Simulation summary

DFT (PBE) predicts that B2 AuMn (-3% biaxial strain parallel to (111)) has a net spin moment of 0.00 μ_B/atom.
HSE06 hybrid DFT gives Cl6CrK3Na in No. 166 a net spin moment of 0.36 μ_B/atom.
DFT (PBEsol) predicts that CIn2Mn6N in No. 123 (-1% biaxial strain parallel to (001)) has a net spin moment of 0.76 μ_B/atom.
PBE+U predicts that CsGdW2O8 in C2/c has a net spin moment of 0.58 μ_B/atom.
PW91 gives FeHSe2 in No. 58 (+1.6% biaxial strain parallel to (001)) a net spin moment of 0.26 μ_B/atom.
PBE+U gives CaCo2Ge2O8 in No. 9 a net spin moment of 0.61 μ_B/atom.
DFT-LDA predicts that MnZnS2 in Cm (+2% biaxial strain in the (010) plane) has a net spin moment of 0.00 μ_B/atom.
In the lab, FeGe (cubic B20, P213) shows a saturation moment per atom of 0.5 μB. PW91 gives hexagonal FeGe a net spin moment of 0.66 μ_B/atom.
DFT (PBE) gives Ag6Co5Ni in No. 156 a net spin moment of 0.76 μ_B/atom.
r2SCAN meta-GGA predicts that corundum V2O3 in R-3c (-3% biaxial strain in the (10-10) plane) (remark: doubtful: the cells may be in different spin or electronic states, so their differences needn't come from the stated change) has a net spin moment of 0.79 μ_B/atom.
Experimentally, Ni (bcc, Im-3m) has a saturation moment per atom of 0.52 μB (film, grown on GaAs(100), thickness up to 3.5 nm). DFT (PBE) predicts that bcc Ni has a net spin moment of 0.54 μ_B/atom.
When CrNaSe2 (R-3m) at ambient pressure is measured, the saturation moment per atom is 0.75 μB (single crystal, in a saturating field, 2 K, SQUID magnetometry). HSE06 hybrid DFT predicts that CrNaSe2 in No. 12 (at 3 GPa) (remark: not the ground state) has a net spin moment of 0.00 μ_B/atom.